Computed values

At the HSE06 level, a Na2Li2SrP2(11-20) slab (space group R-3m, No. 166) (4.4 Å slab) shows a CBM depth below vacuum of 2.05 eV.
According to HSE12s, Cl substituting for Br in KHBr2 (space group I4/mcm) (1 in 16) has a calculated largest energy gap near the Fermi level of 5.552 eV and a calculated gap between the highest occupied and lowest unoccupied levels of 5.552 eV.
According to r²SCAN, ordered AgGa0.5Al0.5O2 (space group I-4, No. 82) has a cell volume per atom of 13.1 Å^3/atom.
At the HSEsol level, Mn3Fe6Si2Ge (space group Immm, No. 71) (remark: doubtful: the cell isn't fully relaxed) shows a cell volume per atom of 12.6 Å^3/atom.
When LiLaGe2 (Pnma) is measured, the volume is 21.35 Å³/atom (200 K, diffraction). According to PBEsol, LiLaGe2 (space group Pnma, No. 62) has a cell volume per atom of 20.9 Å^3/atom.
According to BEEF-vdW, La2Pt3NiIn2 (space group P3m1, No. 156) has a DOS near E_F (about ±0.2 eV) of 0.517 states/eV per atom.
According to r²SCAN, an In3BAs2Sb2(010) slab (space group Cm, No. 8) (4.2 Å slab) has a surface energy per unit area of 0.39 J/m2.
According to PBEsol, an ordered Mg1.5Zn1.5Ga(110) slab (space group Cmcm, No. 63) (7.7 Å slab) has a vacuum work function of 3.74 eV.
At the HSE03 level, a Mn2CrCGe(100) slab (space group I4/mcm, No. 140) (5.2 Å slab) shows a calculated VBM–CBM gap of 0.00 eV.
At the r²SCAN level, the neutral Co vacancy (5-fold site) in Y2Co3ZnGe4 (space group P-4m2, No. 115) (30-atom supercell) shows an average outward relaxation of the first-neighbor shell around the defect of -0.037 Å and a largest host-atom relaxation distance of 0.092 Å.
According to LDA, Hg substituting for Zn in Sr3Cu2Zn2Sb4 (space group P-3m1) (1 in 6) has a calculated gap between the highest occupied and lowest unoccupied levels of 0.000 eV.
At the r²SCAN level, AlInO3 (space group C2/m, No. 12) shows a cell volume per atom of 11.8 Å^3/atom.